HSE06, changed by as much as spin-orbit coupling changes PBE's gives NiGe2Se4 (space group P2/m, no. 10) (gap: HSE06, wavelength: 1550, thickness: 500) a calculated band gap with spin-orbit coupling of 1.28 eV. r2SCAN's bands with HSE06's correction to the gap (with spin-orbit coupling) gives KHoS2 (space group P63/mmc, no. 194) (temperature: 300, carriers: holes, doping: 19) (remark: 4f levels left out) a calculated band gap with spin-orbit coupling of 3.14 eV. derived from HSE06 and from r2SCAN's bands fitted to HSE06's (with spin-orbit coupling) predicts that SrAlSiH (space group P3m1, no. 156) has a calculated band gap with spin-orbit coupling of 1.12 eV. Experimentally, it has an optical gap of 0.63 eV (at an unstated temperature, by optical absorption). derived from HSE06 and from r2SCAN's bands fitted to HSE06's (with spin-orbit coupling) gives TlNbCl6 (space group R-3, no. 148) (temperature: 300, bands: hse06, carriers: holes, doping: 19) a calculated band gap with spin-orbit coupling of 3.09 eV. derived from HSE06 and from r2SCAN's bands fitted to HSE06's (with spin-orbit coupling) predicts that ZnBe2S3 (space group Pmn21, no. 31) (temperature: 300, bands: hse06, carriers: holes, doping: 19) has a calculated band gap with spin-orbit coupling of 3.67 eV. r2SCAN's bands with HSE06's correction to the gap (with spin-orbit coupling) gives BaSrO2 (space group Pmmn, no. 59) (temperature: 300, carriers: holes, doping: 19) a calculated band gap with spin-orbit coupling of 3.61 eV. derived from HSE06 and from r2SCAN's bands fitted to HSE06's (with spin-orbit coupling) predicts that macedonite (lead(II) titanate) (temperature: 300, bands: hse06, carriers: holes, doping: 19) has a calculated band gap with spin-orbit coupling of 3.19 eV. derived from HSE06 and from r2SCAN's bands fitted to HSE06's (with spin-orbit coupling) gives Mg2Zn3SeS4 (space group I-4m2) a calculated band gap with spin-orbit coupling of 3.40 eV. derived from HSE06 and from r2SCAN's bands fitted to HSE06's (with spin-orbit coupling) gives Bi3Se2S2Cl (space group C2/m, no. 12) a calculated band gap with spin-orbit coupling of 0.44 eV. derived from HSE06+D3 and from r2SCAN's bands fitted to HSE06's (with spin-orbit coupling) predicts that YMgCBr (space group P-3m1, no. 164) (temperature: 300, bands: hse06, carriers: electrons, doping: 19) has a calculated band gap with spin-orbit coupling of 2.60 eV. r2SCAN's bands with HSE06's correction to the gap (with spin-orbit coupling) gives SrMg2N2 (space group P-3m1, no. 164) a calculated band gap with spin-orbit coupling of 2.95 eV. r2SCAN+rVV10, changed by as much as spin-orbit coupling changes PBE's predicts that germanium(II) selenide (space group Cmcm, no. 63) (gap: own, wavelength: 589, thickness: 500) has a calculated band gap with spin-orbit coupling of 0.49 eV. When GeSe (orthorhombic) is measured, the band gap is 1.2 eV (approximate value). HSE06 hybrid DFT gives Y3InSb4O16 (space group P2, no. 3) a calculated band gap with spin-orbit coupling of 4.05 eV, a density of 6.19 g/cm³ and an energy above competing phases of 26 meV/atom. r2SCAN's bands with HSE06's correction to the gap (with spin-orbit coupling) predicts that potassium dichloroargentate(I) (space group P4/mmm, no. 123) (temperature: 300, carriers: holes, doping: 19) has a calculated band gap with spin-orbit coupling of 1.53 eV. derived from HSE06 and from r2SCAN's bands fitted to HSE06's (with spin-orbit coupling) gives Be2PdS3 (space group P42/mmc, no. 131) (temperature: 300, bands: hse06, carriers: holes, doping: 19) a calculated band gap with spin-orbit coupling of 2.52 eV. HSE06 (with r2SCAN's spin-orbit coupling added) gives Zn6Ge3Se5S7 (space group Cm) (gap: HSE06, wavelength: 589, thickness: 500) a calculated band gap with spin-orbit coupling of 3.06 eV and a calculated excess of the least direct gap over the band gap with spin-orbit coupling of 0.00 eV. derived from HSE06 and from r2SCAN's bands fitted to HSE06's (with spin-orbit coupling) gives Bi2MgI2 (space group R-3m) (temperature: 300, bands: hse06, carriers: holes, doping: 19) a calculated band gap with spin-orbit coupling of 0.45 eV. derived from HSE06 and from r2SCAN's bands fitted to HSE06's (with spin-orbit coupling) gives NaCuO2 (space group C2/m) a calculated band gap with spin-orbit coupling of 2.58 eV. r2SCAN's bands with HSE06's correction to the gap (with spin-orbit coupling) predicts that ZnSiN2 (space group I-42d) (temperature: 300, carriers: electrons, doping: 19) has a calculated band gap with spin-orbit coupling of 4.59 eV. HSE06 hybrid DFT predicts that Ca13Mg8Te7O42 (space group Cm) has a calculated band gap with spin-orbit coupling of 4.89 eV. derived from HSE06 and from r2SCAN's bands (with spin-orbit coupling) gives half-Heusler ScNiBi (temperature: 300, carriers: electrons, doping: 19) a calculated band gap with spin-orbit coupling of 0.21 eV. derived from HSE06 and from r2SCAN's bands fitted to HSE06's (with spin-orbit coupling) gives Ga2Al4O9 (space group C2/c) (temperature: 300, bands: hse06, carriers: holes, doping: 19) a calculated band gap with spin-orbit coupling of 6.40 eV. r2SCAN's bands with HSE06's correction to the gap (with spin-orbit coupling) gives InGeSbO6 (space group P312, no. 149) (temperature: 300, carriers: electrons, doping: 19) a calculated band gap with spin-orbit coupling of 3.63 eV. derived from HSE06 and from r2SCAN's bands fitted to HSE06's (with spin-orbit coupling) predicts that yttrium selenide fluoride (space group P-6m2, no. 187) (temperature: 300, bands: hse06, carriers: holes, doping: 19) has a calculated band gap with spin-orbit coupling of 2.16 eV.